DFT results

According to DFT-PBEsol, HfSi₄CGe₄ (#160) has a volume of 18.8 Å³ per atom.
At the Stillinger-Weber (force field) level, Hg5S3SeTe (R3m) (-1.5% biaxial strain in the (0001) plane) shows a volume of 26.7 Å³ per atom.
At the revPBE+D3(BJ) level, magnesia (MgO) shows a volume of 9.2 Å³ per atom. Experiment gives it a volume of 9.33 Å³/atom (diffraction).
At the MEAM (force field) level, MnCo₂Ni (#25) shows a volume of 11.3 Å³ per atom.